## Mg2Pb3S4Se (R-3m), (11-20) surface, 4.0 Å film
optPBE-vdW results
conduction band minimum below the vacuum level: 3.00 eV

## Rh7Co2 (P-31m), (10-10) surface, 7.9 Å film
PBEsol results
remark: not the ground state
magnetic moment: 0.53 μB per atom

## LaScAgGa (F-43m), (110) surface, 7.6 Å film
r²SCAN+SOC results
surface energy γ: 0.99 J/m^2

## La2LuScO6 (P-6m2), F substituting for O (next to 3 Lu), 1 in 24
HSE06 results
cell length a: 3.806 Å
unit-cell edge length c: 12.50 Å
mean dopant–neighbour distance over the 3 closest atoms: 2.401 Å
change in average atomic volume: 0.690 %

## Y2ZrO5 (C2/c), N substituting for O (site 3 of 3), 1 in 20
r2SCAN results
total spin moment per cell: 1 μ_B
largest local spin magnetic moment μ$_{spin}$: 0.725 μ_B

## rhombohedral BiAlO$_{3}$ (R3c, #161), $\mathrm{Cu_{Al}}$ defect, 1-in-8 replacement
LC-ωPBE results
calculated electronic gap between occupied and empty levels: 6.607 eV
total spin moment per cell: 2 μ_B
largest local spin magnetic moment μ$_{spin}$: 1.073 μ_B

## PdGe3P2 (P1)
r²SCAN+D3(BJ)-ATM results
volume: 18.5 Å³/atom

## Li3Cu2O4 (C2/m)
PBEsol results
E$_{f}$: -1.33 eV/atom

## NbPtSi (Pnma), (001) surface, 3.7 Å film
HSE12 results
N(E) within ~0.2 eV of E$_{F}$: 0.384 states/eV per atom

## ZrNbNi$_{2}$Ge$_{4}$ (P4mm, #99), neutral $\mathrm{V_{Ni}}$ defect, 32-atom supercell
r2SCAN results
remark: doubtful: the result may have an error that comes from the set-up or the analysis
mean outward displacement of first-shell atoms from the defect site: -0.041 Å

## Cd$_{3}$Hg$_{2}$S$_{4}$Se (I$\bar{4}$m2, #119), (100) slab, d$_{slab}$ = 8.3 Å
PBEsol results
calculated smallest valence-to-conduction band gap at the same k-point: 0.974 eV

## TaWReS$_{6}$ (Cm, #8), nanosheet, thickness 1 layer
HSE06+D3(BJ) results
calculated smallest valence-to-conduction band gap at the same k-point: 1.903 eV

## magnesium germanium arsenide (MgGeAs$_{2}$) (I$\bar{4}$2d, #122), $\mathrm{Co_{Ge}}$ defect, 1-in-10 replacement
r2SCAN results
cell length a: 5.955 Å
unit-cell edge length c: 11.04 Å
mean dopant–neighbour distance over the 4 closest atoms: 2.318 Å
change in average atomic volume: -0.752 %

## Ti$_{2}$Se (C2/m, #12), (100) slab, d$_{slab}$ = 20.6 Å
HSE06 results
remark: doubtful: it includes the strain energy of another functional's geometry
surface energy γ: 1.02 J/m^2

## Na3LuCl6 (R-3)
HSE06 results
calculated largest E$_{g}$ near the Fermi energy: 6.889 eV
calculated electronic gap between occupied and empty levels: 6.889 eV

## PbCd3SnTe5 (Cm)
PET-OMat-S (machine-learned potential) results
E$_{f}$: -0.31 eV/atom

## Pt2B (P63/mmc), Ag substituting for Pt, 1 in 16
LDA results
N(E) within ~0.4 eV of E$_{F}$: 0.457 states/eV per atom

## Sc$_{2}$SbTe (R$\bar{3}$m, #166), (11$\bar{2}$0) slab, d$_{slab}$ = 4.1 Å
r²SCAN+SOC results
N(E) within ~0.2 eV of E$_{F}$: 0.855 states/eV per atom

## InAl3As2Sb2 (R3m), (11-20) surface, 10.6 Å film
PBEsol results
conduction band minimum below the vacuum level: 4.39 eV

## In4P2AsSb (P3m1), (11-20) surface, 6.4 Å film
HSE06 results
IP: 5.48 eV

## TiMn$_{2}$S$_{6}$, neutral $\mathrm{V_{Mn}}$ defect in a sheet, 27-atom supercell
HISS results
remark: doubtful
calculated largest E$_{g}$ near the Fermi energy: 0.524 eV
calculated electronic gap between occupied and empty levels: 0.524 eV

## CdHg$_{4}$Se$_{2}$Te$_{3}$ (R3m, #160), (11$\bar{2}$0) slab, d$_{slab}$ = 4.5 Å
r2SCAN results
average nearest-neighbor distance: 2.684 Å
film thickness t from the outermost nuclear positions: 3.005 Å
shortest interatomic contact: 2.593 Å

## α-As2Te3 (C2/m), Al substituting for As (3-fold site), 1 in 12
rVV10 results
calculated largest E$_{g}$ near the Fermi energy: 0.379 eV
calculated electronic gap between occupied and empty levels: 0.379 eV
experimental value: undoped As2Te3 (alpha, monoclinic, C2/m): band gap 0.46 eV

## SrFe$_{2}$ZrO$_{6}$ (Pmn2$_{1}$, #31)
PBEsol results
remark: not the ground state
magnetic moment: 0.61 μB per atom

## Ga$_{2}$SnBi$_{2}$ (I4/mmm, #139), (101) slab, d$_{slab}$ = 3.7 Å
HSE06 results
work function: 4.37 eV

## HfMoGe (P31m, #157), $\mathrm{Sc_{Hf}}$ defect, 1-in-9 replacement
r²SCAN+SOC results
remark: doubtful: it includes the strain energy of another functional's geometry
energy of substitution: 0.18 eV

## SrCo$_{4}$O$_{8}$ (R$\bar{3}$m, #166)
AM05 results
N(E) within ~0.4 eV of E$_{F}$: 0.788 states/eV per atom
spin polarisation in the vicinity of the Fermi level: -45.32 %
largest local spin magnetic moment μ$_{spin}$: 0.429 μ_B

## Mn$_{4}$NiAuN$_{2}$ (P$\bar{6}$m2, #187), (11$\bar{2}$0) slab, d$_{slab}$ = 7.0 Å
r2SCAN results
calculated band gap: 0.00 eV

## Mg7TiH16 (Fm-3m)
r2SCAN results
N(E) within ~0.4 eV of E$_{F}$: 0.051 states/eV per atom
largest local spin magnetic moment μ$_{spin}$: 0.940 μ_B

## Zr$_{6}$C$_{5}$ (C2/m, #12)
TM results
N(E) within ~0.4 eV of E$_{F}$: 0.280 states/eV per atom

## RhAu2Bi4 (C2/m)
MS-PBEl results
N(E) within ~0.4 eV of E$_{F}$: 0.459 states/eV per atom

## plutonium monotelluride (PuTe) (Fm$\bar{3}$m, #225), (110) slab, d$_{slab}$ = 6.5 Å
r2SCAN results
work function: 2.83 eV